Calculated properties

Measurements on Pd (fcc, Fm-3m) find a mean surface energy of 2.1 J/m². GGA-PBEsol predicts that the face-centered cubic Pd(001) surface (t<sub>film</sub> = 9.7 Å) has a surface energy of 1.93 J m⁻².
DFT-LDA gives the TiTaAl<sub>4</sub>(010) surface in Amm2 (t<sub>film</sub> = 5.9 Å) an E<sub>vac</sub> − E<sub>F</sub> of 4.47 eV.
GGA-PBEsol predicts that AlGaP2 in P-4m2 has a Γ-point frequency of the computational cell's topmost phonon branch of 433.8 1/cm and an alloy formation enthalpy from the F-43m parent compounds AlP and GaP of 4.214 meV per atom.
When V2O5 (Pmmn) is measured, the band gap is 2.35 eV. HSE predicts that orthorhombic V<sub>2</sub>O<sub>5</sub> in Pmmn has a theoretical largest energy gap near the Fermi level of 3.228 eV and a theoretical HOMO-LUMO gap of 3.228 eV.
GGA-PBE gives the ferroelectric LiTaO<sub>3</sub>(11-20) surface (t<sub>film</sub> = 7.7 Å) an ionization energy of 7.00 eV.
GGA-PBEsol gives Li<sub>Mg</sub> (next to 1 Se and 3 Te) in Mg<sub>3</sub>SeTe<sub>2</sub> in Imm2 (1 in every 15 substituted) a theoretical largest energy gap near the Fermi level of 1.905 eV and a theoretical HOMO-LUMO gap of 0.000 eV.
r²SCAN predicts that HFeSe<sub>2</sub> in Pnnm (+0.8% biaxial strain in the (001) plane, indexed on the ordered cell) has a maximum spin magnetic moment on a single atom of 0.810 Bohr magnetons.
r²SCAN predicts that B substituting for C in Si3C2Ge in I-4m2 (1 in 10) has a density of states within about 0.4 eV of the Fermi energy of 0.167 states/eV per atom.
HSEsol gives a free-standing 2D crystal of ScSbSTe<sub>2</sub> in Cm (2L) (remark: doubtful: the step to a band edge, which was taken from another method's bands, may not hold here) a CBM depth below vacuum of 4.52 eV.
In experiments on C (graphene, P6/mmm), the band gap is 0.26 eV (film, epitaxial monolayer on SiC, substrate-induced gap). GGA-PBE predicts that a free-standing 2D crystal of C in R-3m (number of layers: 1) has a theoretical band-gap energy of 0.00 eV.
GGA-PBE predicts that the (100) surface of YScO3 in Pnma (8.6 Å film) has a theoretical E<sub>g</sub>^dir of 3.281 eV.
GGA-PBE predicts that the (110) surface of In2Si2O7 in C2/m (10.5 Å film) has a theoretical band-gap energy of 2.08 eV.
In the lab, AlN (P63mc) shows a longitudinal speed of sound of 10570 m/s, or 10.57 km/s. In the lab, AlN (hexagonal, P63mc) shows a Debye temperature of 950 K (from elastic constants, from polycrystalline elastic constants). In the lab, AlN (wurtzite, P63mc) shows a transverse speed of sound of 6333 m/s, or 6.333 km/s. SevenNet-l3i5 (machine-learned potential) gives AlN in F-43m a longitudinal wave velocity of the polycrystalline aggregate of 10.55 km s⁻¹, a polycrystalline transverse sound velocity of 5.934 km s⁻¹ and a θ<sub>D</sub> from elastic constants of 893.1 K.
Measurements on GaSe (R3m) find a band gap of 3.5 eV (film, doped, 1 layer, 77 K, Scanning tunnelling spectroscopy). rev-vdW-DF2 gives a free-standing 2D crystal of gamma-GaSe in R3m (2L) a theoretical E<sub>g</sub>^dir of 1.416 eV.
PET-OMat-S+D3(BJ) (machine-learned potential) gives In substituting for Zr in Hf3ZrO8 in P-42m (1 in 4) a substitution energy of 6.71 eV.
GGA-PBEsol predicts that Ga substituting for Si in Si2CGe in P-4m2 (12.5% Ga) has a density of states within about 0.4 eV of the Fermi energy of 0.167 states/eV per atom.